At the Boltzmann equation in PET-OMat, on a structure that the potential relaxed and DFT didn't level, NdSBr (P21/c, no. 14) (temperature: 300) shows an average lattice thermal conductivity at 300 K from the Boltzmann transport equation with a machine-learned potential of 1.53 W/mK, a largest eigenvalue of the κ_l tensor at 300 K (MLIP + BTE) of 1.83 W/mK, a min. principal κ_L (300 K, BTE, MLIP) of 1.09 W/mK, an anisotropy factor κ_lat(max)/κ_lat(min) at T = 300 K from the BTE with MLIP force constants of 1.67, a κ_L,avg (300 K, isotopically pure, BTE, MLIP) of 1.55 W/mK and a mean ratio of phonon linewidth to phonon frequency at 300 K from the Boltzmann equation with MLIP force constants of 2.60 %. At the Boltzmann equation in PET-MAD, on a structure that the potential relaxed and DFT didn't level, Ru4MoNb3Li3Ge4 (R3m, no. 160) (temperature: 300) shows an average lattice thermal conductivity at 300 K from the Boltzmann transport equation with a machine-learned potential of 15.11 W/mK, a largest eigenvalue of the κ_l tensor at 300 K (MLIP + BTE) of 16.30 W/mK, a min. principal κ_L (300 K, BTE, MLIP) of 14.52 W/mK, an anisotropy factor κ_lat(max)/κ_lat(min) at T = 300 K from the BTE with MLIP force constants of 1.12, a κ_L,avg (300 K, isotopically pure, BTE, MLIP) of 16.20 W/mK and a mean ratio of phonon linewidth to phonon frequency at 300 K from the Boltzmann equation with MLIP force constants of 0.70 %. At the Boltzmann equation in PET-MAD, on a structure that the potential relaxed and DFT didn't level, HfSnO4 (Cmmm) (temperature: 300) shows an average lattice thermal conductivity at 300 K from the Boltzmann transport equation with a machine-learned potential of 31.89 W/mK, a largest eigenvalue of the κ_l tensor at 300 K (MLIP + BTE) of 44.56 W/mK, a min. principal κ_L (300 K, BTE, MLIP) of 24.59 W/mK, an anisotropy factor κ_lat(max)/κ_lat(min) at T = 300 K from the BTE with MLIP force constants of 1.81, a κ_L,avg (300 K, isotopically pure, BTE, MLIP) of 32.53 W/mK and a mean ratio of phonon linewidth to phonon frequency at 300 K from the Boltzmann equation with MLIP force constants of 1.03 %. According to Boltzmann equation in PET-MAD, on a structure that the potential relaxed and DFT didn't, Al3AsSe3 (Cm, no. 8) (temperature: 300) has an average lattice thermal conductivity at 300 K from the Boltzmann transport equation with a machine-learned potential of 12.10 W/mK, a largest eigenvalue of the κ_l tensor at 300 K (MLIP + BTE) of 17.42 W/mK, a min. principal κ_L (300 K, BTE, MLIP) of 8.17 W/mK, an anisotropy factor κ_lat(max)/κ_lat(min) at T = 300 K from the BTE with MLIP force constants of 2.13, a κ_L,avg (300 K, isotopically pure, BTE, MLIP) of 12.81 W/mK and a mean ratio of phonon linewidth to phonon frequency at 300 K from the Boltzmann equation with MLIP force constants of 0.68 %. According to Boltzmann equation in PET-MAD, on a structure that the potential relaxed and DFT didn't, SnPt2S3 (Pnma, no. 62) (temperature: 300) has an average lattice thermal conductivity at 300 K from the Boltzmann transport equation with a machine-learned potential of 9.62 W/mK, a largest eigenvalue of the κ_l tensor at 300 K (MLIP + BTE) of 16.26 W/mK, a min. principal κ_L (300 K, BTE, MLIP) of 5.88 W/mK, an anisotropy factor κ_lat(max)/κ_lat(min) at T = 300 K from the BTE with MLIP force constants of 2.77, a κ_L,avg (300 K, isotopically pure, BTE, MLIP) of 9.81 W/mK and a mean ratio of phonon linewidth to phonon frequency at 300 K from the Boltzmann equation with MLIP force constants of 0.54 %. At the Boltzmann equation in PET-MAD, on a structure that the potential relaxed and DFT didn't level, TiPt2O6 (C2/m, no. 12) (temperature: 300) shows an average lattice thermal conductivity at 300 K from the Boltzmann transport equation with a machine-learned potential of 28.29 W/mK, a largest eigenvalue of the κ_l tensor at 300 K (MLIP + BTE) of 50.57 W/mK, a min. principal κ_L (300 K, BTE, MLIP) of 13.00 W/mK, an anisotropy factor κ_lat(max)/κ_lat(min) at T = 300 K from the BTE with MLIP force constants of 3.89, a κ_L,avg (300 K, isotopically pure, BTE, MLIP) of 28.48 W/mK and a mean ratio of phonon linewidth to phonon frequency at 300 K from the Boltzmann equation with MLIP force constants of 1.86 %. According to Boltzmann equation in PET-MAD, on a structure that the potential relaxed and DFT didn't, NiFe3CaSb12 (R-3, no. 148) (temperature: 300) has an average lattice thermal conductivity at 300 K from the Boltzmann transport equation with a machine-learned potential of 4.25 W/mK, a largest eigenvalue of the κ_l tensor at 300 K (MLIP + BTE) of 5.00 W/mK, a min. principal κ_L (300 K, BTE, MLIP) of 3.87 W/mK, an anisotropy factor κ_lat(max)/κ_lat(min) at T = 300 K from the BTE with MLIP force constants of 1.29, a κ_L,avg (300 K, isotopically pure, BTE, MLIP) of 4.27 W/mK and a mean ratio of phonon linewidth to phonon frequency at 300 K from the Boltzmann equation with MLIP force constants of 1.30 %. According to Boltzmann equation in PET-MAD, on a structure that the potential relaxed and DFT didn't, cristobalite-like boron phosphate (temperature: 300) has an average lattice thermal conductivity at 300 K from the Boltzmann transport equation with a machine-learned potential of 45.35 W/mK, a largest eigenvalue of the κ_l tensor at 300 K (MLIP + BTE) of 47.71 W/mK, a min. principal κ_L (300 K, BTE, MLIP) of 40.64 W/mK, an anisotropy factor κ_lat(max)/κ_lat(min) at T = 300 K from the BTE with MLIP force constants of 1.17, a κ_L,avg (300 K, isotopically pure, BTE, MLIP) of 45.56 W/mK and a mean ratio of phonon linewidth to phonon frequency at 300 K from the Boltzmann equation with MLIP force constants of 0.73 %. According to Boltzmann equation in PET-OMat, on a structure that the potential relaxed and DFT didn't, BaFePtRhO6 (P312) (temperature: 300) has an average lattice thermal conductivity at 300 K from the Boltzmann transport equation with a machine-learned potential of 3.41 W/mK, a largest eigenvalue of the κ_l tensor at 300 K (MLIP + BTE) of 4.50 W/mK, a min. principal κ_L (300 K, BTE, MLIP) of 1.23 W/mK, an anisotropy factor κ_lat(max)/κ_lat(min) at T = 300 K from the BTE with MLIP force constants of 3.64, a κ_L,avg (300 K, isotopically pure, BTE, MLIP) of 3.42 W/mK and a mean ratio of phonon linewidth to phonon frequency at 300 K from the Boltzmann equation with MLIP force constants of 2.23 %. According to Boltzmann equation in PET-MAD, on a structure that the potential relaxed and DFT didn't, WLa2O6 (C2/c, no. 15) (temperature: 300) has an average lattice thermal conductivity at 300 K from the Boltzmann transport equation with a machine-learned potential of 2.06 W/mK, a largest eigenvalue of the κ_l tensor at 300 K (MLIP + BTE) of 2.46 W/mK, a min. principal κ_L (300 K, BTE, MLIP) of 1.81 W/mK, an anisotropy factor κ_lat(max)/κ_lat(min) at T = 300 K from the BTE with MLIP force constants of 1.36, a κ_L,avg (300 K, isotopically pure, BTE, MLIP) of 2.06 W/mK and a mean ratio of phonon linewidth to phonon frequency at 300 K from the Boltzmann equation with MLIP force constants of 2.57 %. According to Boltzmann equation in PET-MAD, on a structure that the potential relaxed and DFT didn't, Pt3CaO6 (Cmmm, no. 65) (temperature: 300) has an average lattice thermal conductivity at 300 K from the Boltzmann transport equation with a machine-learned potential of 46.38 W/mK, a largest eigenvalue of the κ_l tensor at 300 K (MLIP + BTE) of 56.62 W/mK, a min. principal κ_L (300 K, BTE, MLIP) of 35.77 W/mK, an anisotropy factor κ_lat(max)/κ_lat(min) at T = 300 K from the BTE with MLIP force constants of 1.58, a κ_L,avg (300 K, isotopically pure, BTE, MLIP) of 47.04 W/mK and a mean ratio of phonon linewidth to phonon frequency at 300 K from the Boltzmann equation with MLIP force constants of 0.60 %. According to Boltzmann equation in PET-MAD, on a structure that the potential relaxed and DFT didn't, ordered In0.2Ga0.8N (I-4, no. 82) (temperature: 300) has an average lattice thermal conductivity at 300 K from the Boltzmann transport equation with a machine-learned potential of 74.58 W/mK, a largest eigenvalue of the κ_l tensor at 300 K (MLIP + BTE) of 75.53 W/mK, a min. principal κ_L (300 K, BTE, MLIP) of 72.68 W/mK, an anisotropy factor κ_lat(max)/κ_lat(min) at T = 300 K from the BTE with MLIP force constants of 1.04, a κ_L,avg (300 K, isotopically pure, BTE, MLIP) of 82.30 W/mK and a mean ratio of phonon linewidth to phonon frequency at 300 K from the Boltzmann equation with MLIP force constants of 0.20 %. In the lab, In0.2Ga0.8N (alloy, P63mc) shows a thermal conductivity of 4.7 W/(m K) (film, doped, 125 nm, along c, 295 K, time-domain thermoreflectance).